According to r²SCAN, NbSiC2 in P-4m2 has a DOS within ~0.2 eV of EF of 0.279 states/eV per atom.
According to BLYP, TiB2 in P6/mmm (on the lattice of ZrB2) has a DOS within ~0.2 eV of EF of 0.170 states/eV per atom and an average vF of 3.985 10⁵ m/s.
According to rev-vdW-DF2, boron nitride in P-6m2 (pressure: 6 GPa) has a GH of 116.3 GPa, a VRH Young's modulus of 288.6 GPa, an elastic stiffness c11 of 998.6 GPa, an elastic stiffness c12 of 243.2 GPa and an elastic stiffness c13 of 6.26 GPa. As measured, BN (cubic, F-43m) at ambient pressure has a shear modulus of 409 GPa (isotropic average). As measured, BN (α, P63/mmc) at ambient pressure has a Young's modulus of 33.73 GPa (ceramic, 298 K, hot-pressed, perpendicular to pressing direction).
At the PET-OMAD-S (machine-learned potential) level, BAl2As3 in Imm2 shows a Tr(κL)/3 at room temperature of 53.25 W m⁻¹ K⁻¹ and a κl,avg (300 K, no isotope scattering) of 53.38 W m⁻¹ K⁻¹.
According to PET-OMAD-S (machine-learned potential), rock-salt scandium monobismuthide has an incompressibility of 59 GPa.
According to GGA-PBEsol, Ba2InSbO6 in Fm-3m has a calculated energy gap of 0.89 eV.
At the GFN1-xTB (tight binding) level, rock-salt lead(II) selenide shows a GH of 48.78 GPa, a VRH Young's modulus of 125.3 GPa, an elastic stiffness c11 of 289.7 GPa, an elastic stiffness c12 of 0.47 GPa, an elastic stiffness c44 of 18.60 GPa and a Hill-averaged Poisson ratio of 0.284. In the lab, it shows a shear modulus of 25.3 GPa (300 K, from measured sound speeds, ultrasonic pulse-echo), a Young's modulus of 66.9 GPa (clausthalite), a C11 of 124 GPa (300 K), a C12 of 19.7 GPa (rock salt, 77.4 K), a C44 of 16 GPa (cubic) and a Poisson's ratio of 0.291 (isotropic average of measured elastic constants).
At the HSE level, GaBAs2 in P-4m2 shows a calculated lowest direct band-gap energy E_dir of 1.406 eV.
According to GGA-PBEsol, Al3NAs2 in I-4m2 has a Debye temperature ΘD from the average sound velocity of 444.3 K.
At the optB88-vdW level, hcp rhenium (pressure: 2.5 GPa) shows a DOS within ~0.2 eV of EF of 0.818 states/eV per atom, a free-carrier plasma energy averaged over all directions of 7.657 eV, a Drude plasma frequency for light polarized in the basal plane of 7.046 eV, a Drude plasma energy ħω_p along the c axis of 8.752 eV, a ρ × λ (directional average) of 5.838 10⁻¹⁶ Ω m² and a product of resistivity and electron mean free path in the ab plane of 6.850 10⁻¹⁶ Ω m².
At the GGA-PBEsol level, bcc tantalum metal ((001)-plane biaxial strain: +3%) shows a volume per atom of 18.1 A^3/atom. Measurements on unstrained Ta (Im-3m) find a volume of 18.01 Å³/atom (diffraction).
At the MEAM (force field) level, the Cu-Pt compound CuPt in P4/mmm (remark: doubtful: the cell and its end members may not have kept one structure) shows an enthalpy of mixing ΔH_mix with respect to pure Fm-3m platinum and Fm-3m copper of -173.0 meV atom⁻¹.
According to PET-OMat-S+D3(BJ) (machine-learned potential), B3 zinc(II) oxide has a volume per atom of 12.1 A^3/atom. As measured, ZnO (P63mc) has a volume of 11.90 Å³/atom (293 K, diffraction).
At the GGA-PBEsol level, tetragonal platinum monosulfide (pressure: 10 GPa) shows a GH of 25.71 GPa, a VRH Young's modulus of 73.85 GPa, an elastic stiffness c11 of 252.4 GPa, an elastic stiffness c12 of 101.0 GPa and an elastic stiffness c13 of 196.0 GPa.
At the r²SCAN level, 211 MAX phase Ti2AlC ((0001)-plane biaxial strain: -2%) shows a DOS within ~0.2 eV of EF of 0.346 states/eV per atom, an elastic strain energy of 13.18 meV atom⁻¹ and an average in-plane stress (σxx + σyy)/2 (tensile > 0) of -7.801 GPa.
At the PET-OMAD-S (machine-learned potential) level, beryllium zinc sulfide (BeZnS2) in P-4m2 shows an incompressibility of 84 GPa.
According to LDA, CsCl-type YIr has a DOS within ~0.2 eV of EF of 0.491 states/eV per atom and an average vF of 4.697 10⁵ m/s.
At the GGA-PBEsol level, scandium gold germanide (ScAuGe) in P6_3mc ((0001)-plane biaxial strain: +1%) shows an elastic strain energy of 3.071 meV atom⁻¹ and an average in-plane stress (σxx + σyy)/2 (tensile > 0) of 2.656 GPa.
According to MS2, gray tin (elemental tin) has a DOS within ~0.2 eV of EF of 0.045 states/eV per atom.
At the r²SCAN level, Li8Se3O in Pm-3m (remark: doubtful) shows a harmonic mean of the directional hole effective masses of 0.880 m₀.
At the EDIP (force field) level, wurtzite carborundum shows a minimum optical phonon frequency ω_min at the Γ point (imaginary modes negative) of 304.3 cm^-1.
At the GGA-PBEsol level, lanthanum copper silicide (LaCuSi) in P6_3/mmc shows a unit-cell edge length a of 4.180 Å, a c-axis lattice parameter of 8.214 Å, a volumetric mass density of 6.160 g/cm3 and an average nearest-neighbor distance ⟨dNN⟩ of 2.665 Å. When it is measured, a = 4.265, c = 8.154 Å (diffraction).
At the GGA-PBEsol level, SiS2 in P3221 shows an incompressibility of 35 GPa.
At the PET-OMAD-S (machine-learned potential) level, molybdenum titanium nitride (MoTi2N3) in I4/mmm shows a GH of 119.5 GPa, a VRH Young's modulus of 312.9 GPa, an elastic stiffness c11 of 439.9 GPa, an elastic stiffness c12 of 289.4 GPa, an elastic stiffness c13 of 115.7 GPa and an elastic stiffness c33 of 544.6 GPa.
At the PET-OMAD-S (machine-learned potential) level, A15 V3Sn in Pm-3n shows a volume per atom of 14.7 A^3/atom. Experimentally, it has a volume of 15.35 Å³/atom (diffraction).
According to GGA-PBEsol, yttrium silicide (Y2Si) in R-3m has a DOS within ~0.2 eV of EF of 1.121 states/eV per atom, an average vF of 2.477 10⁵ m/s, a free-carrier plasma energy averaged over all directions of 2.794 eV, a Drude plasma frequency for light polarized in the basal plane of 2.777 eV, a Drude plasma energy ħω_p along the c axis of 2.827 eV and a ρ × λ (directional average) of 21.35 10⁻¹⁶ Ω m².
According to r²SCAN, niobium vanadium carbide (NbVC) in P3m1 has a product of resistivity and electron mean free path in the ab plane of 25.74 10⁻¹⁶ Ω m², an out-of-plane (c-axis) ρλ product of 21.35 10⁻¹⁶ Ω m², a Hill-averaged Poisson ratio of 0.310, a polycrystalline longitudinal sound velocity of 7.275 km s⁻¹, a transverse wave speed cT in a polycrystalline solid of 3.820 km s⁻¹ and a Debye temperature ΘD from the average sound velocity of 548.0 K.
At the HSE level, zinc-blende HgSe in F-43m shows a calculated energy gap of 0.00 eV. Experiment gives it a band gap of 0.0 eV (zero-gap material).
At the rSCAN level, rutile ZnF2 in P42/mnm shows a volume per atom of 11.5 A^3/atom. Experiment gives it a volume of 11.56 Å³/atom (diffraction).
At the GGA-PBEsol level, CsCl-type SbIn shows a volumetric mass density of 7.576 g/cm3, an average nearest-neighbor distance ⟨dNN⟩ of 3.229 Å, a unit-cell edge length a of 3.729 Å and an average nearest-neighbor distance at the 8-coordinate Sb site of 3.229 Å. Experiment gives SbIn (zincblende, F-43m) a density of 5.7751 g/cm³ (300 K).
At the PET-OMAD-S (machine-learned potential) level, beta-SrCN2 in R-3m (+1.6% biaxial strain in the (0001) plane) shows an elastic strain energy of 2.233 meV atom⁻¹ and an average in-plane stress (σxx + σyy)/2 (tensile > 0) of 1.312 GPa.
According to GGA-PBEsol, strontium calcium fluoride (SrCaF4) in P4/mmm has a GH of 36.99 GPa, a VRH Young's modulus of 96.12 GPa, a maximum phonon frequency at Γ (simulation cell) of 378.8 cm^-1, an E_mix (ref. CaF2 and SrF2, both Fm-3m) of 14.72 meV atom⁻¹, a Hill-averaged Poisson ratio of 0.299 and a polycrystalline longitudinal sound velocity of 5.793 km s⁻¹.